First-principles data

| Compound | Space group | System | Theory | Result | experiment |
|---|---|---|---|---|---|
| rock-salt ZrC | Fm-3m | at 4 GPa | GGA-PBE | density of states within about 0.2 eV of the Fermi level 0.152 states/eV per atom; mean Fermi velocity 5.620 10⁵ m/s | - |
| SnSi3 | P3m1, trigonal | - | PET-OMAD-S (machine-learned potential) | shear modulus (Hill average) 36.14 GPa; Young's modulus (Hill average) 92.46 GPa; elastic constant C11 119.5 GPa; elastic constant C12 47.23 GPa; elastic constant C13 37.60 GPa; elastic constant C33 145.4 GPa | - |
| half-Heusler yttrium platinum antimonide | - | P = 1 GPa | HSE06@PBE | calculated band gap 0.76 eV | YPtSb (F-43m) at ambient pressure: band gap 0.16 eV (high-temperature resistivity) |
| K3AgCl4 | Pm-3m, cubic | - | GGA-PBE | elastic Debye temperature 210.2 K | - |